First-principles data

formula, space group, system, theory, remark, result, experimental value
MgZr, P-6m2, -, DFT (r2SCAN), -, lowest zone-centre optic mode frequency (negative when imaginary) 111.1 cm^-1, -
CuScTe2, R-3m, -, DFT (PBE), -, lowest zone-centre optic mode frequency (negative when imaginary) -25.69 cm^-1, -
Mg2HgZnS4, P4mm, -, DFT (r2SCAN), doubtful: it relaxed to a cell whose proportions differ from the given one's by over 8%, lowest zone-centre optic mode frequency (negative when imaginary) -62.92 cm^-1, -
Ag3Cu3Al2, Pmm2, -, PET-OMat-S (machine-learned potential), -, lowest zone-centre optic mode frequency (negative when imaginary) 65.52 cm^-1, -
K3Au3Sb2, R-3m, "+1.5% uniaxial strain along [0001], other dimensions held", PET-OMat-S (machine-learned potential), -, lowest zone-centre optic mode frequency (negative when imaginary) 23.58 cm^-1, -
Mg2TiSiO6, R3, +2% uniaxial strain along [0001], DFT (PBE), -, lowest zone-centre optic mode frequency (negative when imaginary) 216.6 cm^-1, -
ilmenite-type lithium metaarsenate, -, "+1.6% biaxial strain in the (0001) plane, other dimensions held", DFT (PBEsol), -, lowest zone-centre optic mode frequency (negative when imaginary) 195.6 cm^-1; mean clamped-ion dielectric constant 3.678; directionally averaged long-wavelength refractive index 1.918; optical anisotropy Δn (ne − no) -0.251, -
ordered Hg0.5Zn0.5Te, R3m, +1% biaxial strain in the (0001) plane, DFT (PBEsol), -, lowest zone-centre optic mode frequency (negative when imaginary) 27.52 cm^-1, -
ordered Sc0.5In0.5N, R-3m, -, DFT (PBEsol), -, lowest zone-centre optic mode frequency (negative when imaginary) 133.3 cm^-1; mean clamped-ion dielectric constant 9.110, -
osmium, P63/mmc, -, DFT (LDA), -, lowest zone-centre optic mode frequency (negative when imaginary) 171.5 cm^-1, -
TiMoRe2, Fm-3m, -, PET-OMat-S (machine-learned potential), -, lowest zone-centre optic mode frequency (negative when imaginary) 170.0 cm^-1, -
Bi2Sb2SeTe5, R3m, -, MACE-MPA-0+D3(BJ) (machine-learned potential), -, lowest zone-centre optic mode frequency (negative when imaginary) 22.49 cm^-1, -
WSSe, P-3m1, -1.5% uniaxial strain along [11-20], optB88-vdW, -, lowest zone-centre optic mode frequency (negative when imaginary) 22.68 cm^-1, -
alpha-quartz silicon(IV) oxide, P3121, "+2.4% biaxial strain in the (0001) plane, other dimensions held", DFT (PBEsol), -, lowest zone-centre optic mode frequency (negative when imaginary) 101.5 cm^-1; mean clamped-ion dielectric constant 2.416; directionally averaged long-wavelength refractive index 1.554; optical anisotropy Δn (ne − no) 0.003, "unstrained SiO2 (quartz (amethyst), P3121): size of the birefringence = 0.009 (single crystal); unstrained SiO2 (quartz, P3121): refractive index = 1.544 (optical frequencies); unstrained SiO2 (α-quartz, P3121): electronic permittivity = 2.4"
2H delafossite copper(I) aluminate, -, -, PET-OMat-S (machine-learned potential), -, lowest zone-centre optic mode frequency (negative when imaginary) 67.29 cm^-1, -
La3Ti2FeO9, P4/mmm, -, MACE-MPA-0 (machine-learned potential), -, lowest zone-centre optic mode frequency (negative when imaginary) -77.62 cm^-1, -
half-Heusler yttrium palladium bismuthide, -, -, DFT (PBE), -, lowest zone-centre optic mode frequency (negative when imaginary) 122.8 cm^-1, -
tantalum(V) oxide, Cmmm, -, DFT (PBE), -, lowest zone-centre optic mode frequency (negative when imaginary) -28.08 cm^-1; mean clamped-ion dielectric constant 5.455; directionally averaged long-wavelength refractive index 2.336, "Ta2O5 (phase not stated): electronic permittivity = 4.84 (refractive index squared), refractive index = 2.28 (at 400 nm)"
AlGa2N3, Imm2, +1% biaxial strain in the (001) plane, DFT (PBEsol), -, lowest zone-centre optic mode frequency (negative when imaginary) 176.1 cm^-1; mean clamped-ion dielectric constant 5.479; directionally averaged long-wavelength refractive index 2.341, -
Ca2TiVO6, P4/mmm, -, SevenNet-l3i5 (machine-learned potential), -, lowest zone-centre optic mode frequency (negative when imaginary) -107.7 cm^-1, -
CdBe3F8, C2/m, -, PET-MAD-S 1.6 (machine-learned potential), -, lowest zone-centre optic mode frequency (negative when imaginary) -372.4 cm^-1, -
PbGeSi4N8, Pm, -, PET-OMat-S (machine-learned potential), -, lowest zone-centre optic mode frequency (negative when imaginary) 58.93 cm^-1, -
Mg3SeTe2, Imm2, -1.5% uniaxial strain along [100], DFT (PBEsol), -, lowest zone-centre optic mode frequency (negative when imaginary) 47.53 cm^-1; mean clamped-ion dielectric constant 5.391, -
TlCu3HfSe4, P-43m, -, DFT (PBEsol), -, lowest zone-centre optic mode frequency (negative when imaginary) 53.67 cm^-1, -
MnPt2Co9, P-3m1, -, SevenNet-l3i5 (machine-learned potential), -, lowest zone-centre optic mode frequency (negative when imaginary) 43.03 cm^-1, -
lutetium(III) oxide, P-3m1, -, PET-OMat-S (machine-learned potential), -, lowest zone-centre optic mode frequency (negative when imaginary) 100.8 cm^-1, -
wurtzite AlAs, P63mc, +4.5% shear strain between [0001] and [11-20], DFT (PBEsol), -, lowest zone-centre optic mode frequency (negative when imaginary) 66.84 cm^-1; mean clamped-ion dielectric constant 9.634, unstrained AlAs (F-43m): electronic permittivity = 8.16
hcp iridium, -, -, DFT (r2SCAN), -, lowest zone-centre optic mode frequency (negative when imaginary) 120.2 cm^-1, -
CuPt-ordered Ga2PAs, R3m, +2% biaxial strain in the (0001) plane, MACE-MPA-0 (machine-learned potential), -, lowest zone-centre optic mode frequency (negative when imaginary) 74.19 cm^-1, -
Hf2Ge2TeO, P4mm, -, MACE-MPA-0 (machine-learned potential), -, lowest zone-centre optic mode frequency (negative when imaginary) -232.5 cm^-1, -
K2Ag2SeTe, P4mm, +2.4% uniaxial strain along [001], DFT (PBEsol), -, lowest zone-centre optic mode frequency (negative when imaginary) 22.14 cm^-1, -
NaAgHgO2, I4mm, -, DFT (PBEsol), -, lowest zone-centre optic mode frequency (negative when imaginary) 53.79 cm^-1, -